Li2N2Ti in P-3m1, +2.4% uniaxial strain along [1-100] by PBEsol → volume per atom 9 Å³ per atom
Au5Cr in Pmmm by PBEsol (remark: doubtful: it relaxed to a cell whose proportions differ from the given one's by over 8%) → volume per atom 17 Å³ per atom
tetragonal O3W in P4/ncc, +1% biaxial strain in the (001) plane by PBEsol → volume per atom 14 Å³ per atom [experiment: unstrained O3W (P4/ncc): volume = 13.74 Å³/atom (diffraction)]
AlSc2Si2 in Immm by r²SCAN+SOC → volume per atom 17 Å³ per atom